{"compound": "YTiGe", "space_group": "P4/nmm", "method": "PBEsol", "ΔE_f [eV/atom]": -0.76}
{"compound": "ordered Sn0.75Ge0.25O2", "space_group": "Immm", "method": "PBE", "ΔE_f [eV/atom]": -1.60}
{"compound": "talmessite (MgCa2H4As2O10)", "method": "MACE-MPA-0 (machine-learned potential)", "ΔE_f [eV/atom]": -2.02}
{"compound": "Ni3Co3Cd2C2", "space_group": "P-4m2", "method": "PBEsol", "ΔE_f [eV/atom]": 0.01}
{"compound": "ScY2AlN4", "space_group": "P-42m", "method": "PBEsol", "ΔE_f [eV/atom]": -1.46}
{"compound": "L12 Ni3Ge", "space_group": "Pm-3m", "method": "PBEsol", "ΔE_f [eV/atom]": -0.34, "expt.": "formation enthalpy = -117 kJ/mol"}
{"compound": "GaIn2SbAs2", "space_group": "P3m1", "method": "PBE+D3(BJ)", "ΔE_f [eV/atom]": -0.16}
{"compound": "FeVCoSi2", "space_group": "Pbcm", "method": "PBE", "ΔE_f [eV/atom]": -0.47}
{"compound": "WMoO4", "space_group": "Cm", "method": "r2SCAN", "remark": "doubtful: it includes the strain energy of another functional's geometry", "ΔE_f [eV/atom]": -2.06}
{"compound": "Al2IrLi", "space_group": "Fm-3m", "method": "PBE", "ΔE_f [eV/atom]": -0.71}
{"compound": "Ni2Au", "space_group": "I4/mmm", "system": "FM", "method": "PBE", "ΔE_f [eV/atom]": 0.12}
{"compound": "Ru2Pb2O5", "space_group": "P4/mmm", "method": "SCAN", "remark": "doubtful: it includes the strain energy of another functional's geometry", "ΔE_f [eV/atom]": -0.92}
{"compound": "WHfN2", "space_group": "P-6m2", "method": "PBEsol", "remark": "doubtful: it includes the strain energy of another functional's geometry", "ΔE_f [eV/atom]": -1.05}
{"compound": "Ga3Al3N5Sb", "space_group": "P3m1", "method": "PBE", "ΔE_f [eV/atom]": -0.62}
{"compound": "SnCdHf4C2", "space_group": "P-6m2", "method": "LDA", "ΔE_f [eV/atom]": -0.76}
{"compound": "Nb3TaAs2P2", "space_group": "Pmm2", "method": "PBE", "remark": "doubtful: it includes the strain energy of another functional's geometry", "ΔE_f [eV/atom]": -0.81}
{"compound": "Al4PAs2Sb", "space_group": "I-42m", "method": "PBEsol", "ΔE_f [eV/atom]": -0.37}
{"compound": "BiTiCa2O6", "space_group": "Fm-3m", "method": "r2SCAN", "remark": "doubtful: it includes the strain energy of another functional's geometry", "ΔE_f [eV/atom]": -2.48}
{"compound": "ordered CoGe0.5Si0.5", "space_group": "Pmn21", "method": "MS2", "remark": "doubtful: it includes the strain energy of another functional's geometry", "ΔE_f [eV/atom]": -0.36}
{"compound": "Ga2InSb3", "space_group": "P3m1", "method": "PET-MAD-S 1.6+D3(BJ) (machine-learned potential)", "ΔE_f [eV/atom]": -0.18}
{"compound": "gallium(III) antimonide (GaSb)", "space_group": "P63/mmc", "method": "PET-OMat-S (machine-learned potential)", "ΔE_f [eV/atom]": 0.07, "expt.": "GaSb (F-43m): formation enthalpy = -41.9 kJ/mol"}
{"compound": "Cu6Pt", "space_group": "R-3m", "method": "optB88-vdW", "remark": "doubtful: it includes the strain energy of another functional's geometry", "ΔE_f [eV/atom]": -0.02}
{"compound": "CrFeBP", "space_group": "Pmn21", "method": "r2SCAN", "remark": "doubtful: it includes the strain energy of another functional's geometry", "ΔE_f [eV/atom]": -0.07}
{"compound": "TiFeI6", "space_group": "R3", "method": "LDA", "ΔE_f [eV/atom]": -0.99}